Computed values

With HSE06 hybrid DFT, we obtain for Sr₂Hf₇O₁₆ (#148) a lattice thermal conductivity along a at 300 K by the Boltzmann equation in HSE06 of 5.34 W/(m K), a lattice thermal conductivity along b at 300 K by the Boltzmann equation in HSE06 of 5.34 W/(m K), a lattice thermal conductivity along c at 300 K by the Boltzmann equation in HSE06 of 6.29 W/(m K), a free path beyond which half of the heat is carried at 300 K by the Boltzmann equation in HSE06 of 41.0 nm, a mean lattice thermal conductivity with one isotope of each element at 300 K by the Boltzmann equation in HSE06 of 5.66 W/(m K) and a share of the heat-carrying phonons' scattering that is by four-phonon collisions at 300 K by the Boltzmann equation in HSE06 of 4.5 %.
Calculations on the (201̄) facet of V₅C₂ (#15) with r2SCAN meta-GGA yield a surface energy of 3.00 J/m².
With r2SCAN meta-GGA, we obtain for NiAs-type PtSn (P63/mmc) a formation energy of -0.61 eV per atom. When it is measured, the formation enthalpy is -117 kJ/mol (give or take 0.022, at 298 K, by direct calorimetry).
Calculations on ordered InSb₀.₅P₀.₅ (#122) with HSE06 hybrid DFT yield a net magnetic moment of 0.00 μB per atom.